Crystal, Symmetry, System, Method, Remark, Result, observed
Y7B, "C2/m, no. 12", -, r2SCAN meta-GGA, the magnetic order is undecided, site magnetic moment (max.) 0.45 Bohr magnetons; saturation magnetisation μ_0M_s 0.19 T; magnitude of the spin polarization at the Fermi level 8 %; energy by which FM order is favored over the best competing order -1 meV per magnetic atom, -
AgInS2, Fd-3m, -, r2SCAN meta-GGA, -, net magnetization 0.0 Bohr magnetons per atom, -
Sr7Ta4V2O21, R32, -, r2SCAN meta-GGA, -, calculated band gap 0.0 eV, -
Mo3B, "P-31m, no. 162", -, r2SCAN meta-GGA, -, V/N 14 Å³ per atom, -
V3MgO9, "C2/c, no. 15", -, r2SCAN meta-GGA, -, K_0 28 GPa, -
Au2Co2Se5, "P21/m, no. 11", -, r²SCAN+rVV10, -, net magnetization 0.0 Bohr magnetons per atom, -
NbLa3S5, "P4/mmm, no. 123", -, r²SCAN+rVV10, -, net magnetization 0.0 Bohr magnetons per atom, -
MnPt2AsF3, Imma, -, r²SCAN+rVV10, the magnetic order is undecided, site magnetic moment (max.) 3.74 Bohr magnetons; saturation magnetisation μ_0M_s 0.43 T; magnitude of the spin polarization at the Fermi level 27 %; energy by which FM order is favored over the best competing order 0.0 meV per magnetic atom, -
Mn3MoAs3, "Cm, no. 8", -, r²SCAN+rVV10, -, calculated density 6.94 g/cm3; ΔE vs. competing phases 28 meV/atom; cohesive energy 4.02 eV/atom; DOS at E_F 0.32 per eV per atom, -
BiAlK, "P21/m, no. 11", -, r2SCAN meta-GGA, -, "calculated smallest direct band-gap energy E_g,dir 0.76 eV", -
Ni4Pd3Cu, P4/mmm, -, r2SCAN meta-GGA, -, K_0 193 GPa, -
Al2CoMn5Ta4, "C2/m, no. 12", "double counting: fixed, kelvin: 600", "r²SCAN+DMFT at 600 K with a fixed double counting, paramagnetic", -, gap in the paramagnetic DMFT spectral function 0.0 eV; max. local √⟨m_z²⟩ (DMFT) 2.33 Bohr magnetons, -
Al23KO34, "Amm2, no. 38", -, "r²SCAN, harmonic", -, "lowest Γ-point optical phonon frequency (r2SCAN, negative if imaginary) 39 cm⁻¹; max. phonon frequency at q = 0 (r2SCAN, without NAC) 1070 cm⁻¹; minimum r2SCAN phonon frequency at cell-doubling zone-boundary points (negative if imaginary) -87 cm⁻¹; largest-magnitude imaginary frequency in the r2SCAN phonon spectrum (shown as negative, 0 if none) -87 cm⁻¹; ω_max (r2SCAN) 1083 cm⁻¹", -
Al5NaP4Te2, "I-4m2, no. 119", -, "a learned potential, on a structure that the potential relaxed and DFT didn't", -, "mean atomic volume of the structure optimised with a machine-learned potential and not with DFT 23.02 Å³ per atom; energy of formation ΔE_f from a machine-learned interatomic potential at the geometry optimized with that potential rather than DFT -0.754 eV/atom; MLIP energy above competing phases (MLIP-relaxed structure, no DFT relaxation) 37 meV/atom", -
Bi2Au3Cs3, "Cmcm, no. 63", -, r2SCAN meta-GGA, -, enthalpy of formation -0.5 eV/atom, -
PtLaPO, "C2/c, no. 15", -, r²SCAN+rVV10, -, enthalpy of formation -2.1 eV/atom, -
TcAs4, Cc, -, r2SCAN meta-GGA, -, calculated density 6.80 g/cm3; ΔE vs. competing phases -14 meV/atom; cohesive energy 3.73 eV/atom, -
La5Ni2As, I4/mcm, -, "PET-MAD, harmonic, on a structure that the potential relaxed and DFT didn't", -, "frequency of the softest zone-centre optic mode with a machine-learning interatomic potential (negative when imaginary) -17 cm⁻¹; MLIP highest zone-center phonon frequency without the non-analytical correction 138 cm⁻¹; minimum phonon frequency over cell-doubling q-points with a machine-learned interatomic potential (negative values denote imaginary frequencies) -21 cm⁻¹; largest imaginary phonon frequency from a machine-learning potential (given as negative, 0 if none) -21 cm⁻¹; highest phonon frequency from a machine-learned interatomic potential 139 cm⁻¹", -
MnZrSi2, "Immm, no. 71", -, r2SCAN meta-GGA, -, K_0 134 GPa, -
InZnV6(1 0 2) slab, "P4/mmm, no. 123", -, r2SCAN meta-GGA, -, work function 3.8 eV, -
K2SiB6As, "R-3m, no. 166", -, r2SCAN meta-GGA, -, enthalpy of formation -0.1 eV/atom, -
PtSi2O6, P-1, -, r²SCAN+rVV10, -, calculated density 4.85 g/cm3; ΔE vs. competing phases 54 meV/atom; cohesive energy 5.86 eV/atom, -
VDyO4, "P21/c, no. 14", -, HSE06 hybrid DFT, 4f levels left out, "calculated smallest direct band-gap energy E_g,dir 4.96 eV", "VDyO4 (I41/amd): optical gap 3.72 eV (roughly, at an unstated temperature, by diffuse reflectance, on a polycrystal)"
Au2BaS2, "I41/amd, no. 141", "light: 405, lifetime: 1, gap: HSE06, bands: semilocal", "HSE06, with r²SCAN's spin-orbit correction", -, calculated energy gap of the cell's light-absorbing material 2.48 eV, optical gap 2.49 eV (at an unstated temperature)